According to r2SCAN meta-GGA, Ti2FeIr2PdZn2 (space group P-4m2) has a density of electronic states g(E) within roughly 0.2 eV on either side of the Fermi level of 0.176 states/eV per atom, an arithmetic mean of the Voigt and Reuss shear moduli of 90.82 GPa, a VRH Young's modulus of 238.9 GPa, a c11 of 350.1 GPa, a c12 of 115.9 GPa and a c13 of 183.3 GPa.
According to r2SCAN meta-GGA, Mn2RuC6As6 (space group P-31m) (remark: not the ground state) has a conduction-band effective mass of 0.53 m₀.
At the r2SCAN meta-GGA level, a sheet of WTiSeS3 shows a density of electronic states g(E) within roughly 0.2 eV on either side of the Fermi level of 0.482 states/eV per atom.
At the HSE06 hybrid DFT level, rhombohedral Ag3NbS3Te (space group #160) (cell parameters taken from Ag3VS3Te) shows a mean nearest-neighbour (NN) spacing of 2.435 Å and a Nb-site bond length averaged over the 3 nearest neighbours of 2.303 Å.
According to DFT (PBEsol), orthorhombic Mn3C (space group #62) has a ΔHf of -0.21 eV atom⁻¹. In the lab, it shows a formation enthalpy of -3.6 kcal/mol (298 K).
According to DFT (PBEsol), tetragonal Pt4Ag2InGa (space group #123) (under biaxial strain of -1% in the (001) plane) has a cell volume per atom of 15.7 Å^3/atom.
According to LAK, La2FePdGe4 (space group Amm2) (spins ferromagnetic) has a net magnetic moment μ of 0.32 μ_B/atom.
At the HSE06 hybrid DFT level, Hf4Ni3Zn (space group P4/mmm) shows a cell volume per atom of 16.5 Å^3/atom.
According to GFN1-xTB (tight binding), TiPt2SSe5 (space group P3m1) (remark: doubtful: it relaxed to a cell whose proportions differ from the given one's by over 8%) has a density of electronic states g(E) within roughly 0.2 eV on either side of the Fermi level of 1.173 states/eV per atom.
At the HSE06 hybrid DFT level, SrCaSnPbTe4 (space group P2/m) (+1% uniaxial strain along [010]) shows a calculated minimum direct band gap of 1.728 eV, a hole effective mass (harmonic mean over directions) of 0.313 m₀, an energy difference ΔE with respect to the unstrained lattice of 0.280 meV per atom and a tension-positive uniaxial stress of 0.458 GPa.
According to PET-OMAD-S (machine-learned potential), Sc3ZrIn2C2 (space group P-3m1) has a c44 of 44.03 GPa, a Voigt-Reuss-Hill Poisson ratio ν_VRH of 0.238, a longitudinal wave speed cL in a polycrystal of 5.338 km s⁻¹, a polycrystalline transverse sound velocity of 3.130 km s⁻¹ and a Debye temperature from elastic constants of 394.1 K.
At the TASK level, Pb4Zr3O10 (space group I4/mmm) shows a conduction-band effective mass of 0.48 m₀.
According to PET-OMAD-S (machine-learned potential), orthorhombic Zr3WN6 (space group #36) has a bulk elastic modulus of 186 GPa.
According to r2SCAN meta-GGA, monoclinic Na2PtO3 (space group #12) has a conduction-band effective mass of 1.24 m₀.
According to HISS, Ru6Rh4CuNi (space group P3m1) has a density of electronic states g(E) within roughly 0.4 eV on either side of the Fermi level of 0.769 states/eV per atom.
According to optB88-vdW, monoclinic C8H32B6CrO2 (space group #14) (external pressure of 1.5 GPa) (remark: not the ground state; doubtful: the cells may be in different spin or electronic states, so their differences needn't come from the stated change) has a net magnetic moment μ of 0.08 μ_B/atom.
At the DFT (PBEsol) level, monoclinic Pt5CoCu4Bi2 (space group #8) shows a net magnetic moment μ of 0.16 μ_B/atom.
According to HSE06 hybrid DFT, monoclinic Co2Pd2Ni3 (space group #8) (applied [010]–[100] shear of +4.5%) has a calculated band gap of 0.00 eV.
According to r2SCAN meta-GGA, monoclinic K4InBrCl4 (space group #8) has a shortest bond length from In to its first coordination sphere of 3.171 Å and a distance from In to its farthest first-shell neighbor of 3.260 Å.
According to r2SCAN meta-GGA, NiAs-type PtSn (space group P63/mmc) has a c13 of 92.71 GPa, a c33 of 301.3 GPa, a c44 of 63.25 GPa, a Voigt-Reuss-Hill Poisson ratio ν_VRH of 0.349, a longitudinal wave speed cL in a polycrystal of 4.044 km s⁻¹ and a polycrystalline transverse sound velocity of 1.946 km s⁻¹.
According to HSE06+D3, orthorhombic GeH3Cl (space group #36) (external pressure of 4 GPa) has a conduction-band effective mass of 0.48 m₀.
According to HSE06 hybrid DFT, monoclinic Ca4Sn2S3O5 (space group #6) (under biaxial strain of +0.5% in the (001) plane) has a calculated band gap of 1.90 eV.
At the MACE-MPA-0 (machine-learned potential) level, rhombohedral Nb3CrC3 (space group #160) shows a c44 of 129.2 GPa, a Voigt-Reuss-Hill Poisson ratio ν_VRH of 0.311, a longitudinal wave speed cL in a polycrystal of 7.960 km s⁻¹, a polycrystalline transverse sound velocity of 4.172 km s⁻¹ and a Debye temperature from elastic constants of 614.2 K.
According to AK13, monoclinic Zn2Sb2O7 (space group #12) (-1.2% uniaxial deformation along [001]) has a calculated band gap of 2.68 eV.
At the DFT (PBEsol) level, delafossite PdCoO2 (space group R-3m) (+2.4% shear strain between [1-100] and [0001]) shows a density of electronic states g(E) within roughly 0.2 eV on either side of the Fermi level of 0.170 states/eV per atom, an average Fermi velocity of 5.032 10⁵ m/s, an energy difference ΔE with respect to the unstrained lattice of 1.107 meV per atom and a shear stress σs of 1.458 GPa.
According to DFT-LDA, Mn (space group P63/mmc) (at 10 GPa, started as P63/mmc) has a density of electronic states g(E) within roughly 0.2 eV on either side of the Fermi level of 1.242 states/eV per atom.
According to PBEsol+DMFT, cubic Be4FeSn (space group #216) has a largest screened d-shell local moment in the paramagnetic phase of 0.000 μB and a highest instantaneous on-site magnetic moment of the d electrons of 1.604 μB.
According to DFT-LDA, rhombohedral BePb3Te3S (space group #160) has a calculated band gap of 0.50 eV.
According to r2SCAN meta-GGA, Na4HgP2 (space group R-3m) has a calculated band gap of 1.22 eV.
According to BEEF-vdW, rhombohedral TiS2 (space group #166) (external pressure of 1 GPa) has a cell volume per atom of 21.2 Å^3/atom. Experiment gives TiS2 (C2/m) at ambient pressure a volume of 39.12 Å³/atom (diffraction).
According to HSE06 hybrid DFT, orthorhombic Sn2SeTe (space group #31) has a calculated band gap of 0.80 eV.
At the HSE06 hybrid DFT level, LaLuAl2O6 (space group P4/mmm) shows a unit-cell parameter a of 3.719 Å, a c lattice constant of 7.433 Å, a density ρ of 7.492 g cm⁻³, a mean nearest-neighbour (NN) spacing of 2.000 Å, a shortest bond length from Lu to its first coordination sphere of 2.586 Å and a distance from Lu to its farthest first-shell neighbor of 2.630 Å.